{"compound": "Cs2HfBr5I", "space_group": "I4mm", "system": "+1% uniaxial strain along [110]", "method": "DFT-r2SCAN", "average transverse strain [%]": -0.283}
{"compound": "MnGa", "space_group": "P2_13", "system": "at 10 GPa", "method": "DFT-r2SCAN", "net magnetization [μB/atom]": 1.51}
{"compound": "Cs3HF2", "space_group": "P-3m1", "method": "DFT-PBEsol", "remark": "without LO-TO splitting", "highest optical phonon frequency at Γ [cm-1]": 680}
{"compound": "scandium aluminate", "space_group": "R3c", "lab value": "ScAlO3 (GdFeO3-type perovskite, Pnma): bulk modulus = 218 GPa (isothermal, from high-pressure compression)", "method": "DFT-PBEsol", "bulk modulus [GPa]": 190}
{"compound": "Cu2CdSnTe4", "space_group": "I-42m", "system": "+1.6% uniaxial strain along [001], other dimensions held", "method": "DFT-r2SCAN", "mean nearest-neighbour distance [angstrom]": 2.659, "shortest center-to-vertex distance in the Te coordination polyhedron [angstrom]": 2.599, "longest Te bond length in the first coordination shell [angstrom]": 2.854}
{"compound": "Na2NiSnTe4", "space_group": "I-4", "method": "GAM", "remark": "doubtful: it relaxed to a cell whose proportions differ from the given one's by over 8%", "volume [Å³/atom]": 35.0}
{"compound": "Rb2CsTeH", "space_group": "P4/mmm", "method": "DFT (LDA)", "hole conductivity effective mass (directional harmonic mean) [mₑ]": 0.478}
{"compound": "TiRuRhGe", "space_group": "F-43m", "method": "WC", "density of states within about 0.2 eV of the Fermi energy [states/eV per atom]": 1.265, "mean carrier speed at the Fermi energy [10⁵ m/s]": 1.837}
{"compound": "MoV2TaC4", "space_group": "Pmm2", "method": "DFT-r2SCAN", "ρ [g/cc]": 8.956, "mean nearest-neighbour distance [angstrom]": 2.101, "unit-cell parameter a [angstrom]": 3.033, "b [angstrom]": 4.307, "c-axis lattice parameter [angstrom]": 6.059, "mean bond length between the Mo site and its 6 nearest neighbours [angstrom]": 2.174}
{"compound": "Hg2SSe", "space_group": "P-4m2", "method": "WC", "enthalpy of formation [eV/atom]": -0.21}
{"compound": "LaGa2", "space_group": "I4_1/amd", "method": "DFT-HSE06", "density of states within about 0.2 eV of the Fermi energy [states/eV per atom]": 0.502}
{"compound": "tetragonal lanthanum vanadate", "space_group": "I4_1/amd", "lab value": "LaVO4 (monoclinic monazite, P21/c): band gap = 3.5 eV (powder)", "method": "TASK", "calculated band-gap energy [eV]": 3.90}
{"compound": "Rb2H2Te", "space_group": "C2/c", "method": "DFT-r2SCAN", "unit-cell parameter a [angstrom]": 10.61, "b [angstrom]": 6.006, "c-axis lattice parameter [angstrom]": 10.46, "ρ [g/cc]": 3.201, "mean nearest-neighbour distance [angstrom]": 2.426, "∠(a, c) of the conventional cell [deg]": 110.7}
{"compound": "ditantalum boride", "space_group": "R3m", "method": "DFT-HSE06", "remark": "doubtful: it includes the strain energy of another functional's geometry", "enthalpy of formation [eV/atom]": -0.37}
{"compound": "Rb2PtH4", "space_group": "I4/mmm", "method": "MS2", "calculated lowest direct bandgap [eV]": 2.806}
{"compound": "Y2TeSe", "space_group": "R3m", "method": "PET-OMat-S (machine-learned potential)", "volume [Å³/atom]": 26.7}
{"compound": "Ta2GeC", "space_group": "P63/mmc", "method": "DFT-HSE06", "volume [Å³/atom]": 14.1}
{"compound": "MoRu", "space_group": "P-6m2", "method": "DFT-r2SCAN", "volume [Å³/atom]": 14.5}
{"compound": "wurtzite gallium nitride", "system": "+2% biaxial strain in the (11-20) plane", "lab value": "unstrained GaN (wurtzite, P63mc): band gap = 3.4 eV (at Γ)", "method": "WC", "calculated lowest direct bandgap [eV]": 1.523}
{"compound": "LiHg2AlSe4", "space_group": "I-4", "system": "+3% biaxial strain in the (110) plane", "method": "DFT-PBEsol", "remark": "doubtful", "mean high-frequency relative permittivity": 8.148, "isotropically averaged refractive index n(λ → ∞)": 2.854}
{"compound": "Cs4Na2PAs", "space_group": "P-6m2", "method": "DFT-r2SCAN", "remark": "without LO-TO splitting", "highest optical phonon frequency at Γ [cm-1]": 160}
{"compound": "γ-CuTi-type TiAg", "method": "TM", "density of states within about 0.2 eV of the Fermi energy [states/eV per atom]": 0.433}
{"compound": "AlIn2Se2S2", "space_group": "C2/m", "method": "DFT-PBEsol", "remark": "without LO-TO splitting", "highest optical phonon frequency at Γ [cm-1]": 272}
{"compound": "In2LuAlSe4S2", "space_group": "P1", "method": "DFT-HSE06", "remark": "doubtful: it includes the strain energy of another functional's geometry", "excess enthalpy over a mechanical mixture of R3 In2LuAlS6 and R3 In2LuAlSe6 [meV atom⁻¹]": 8.311}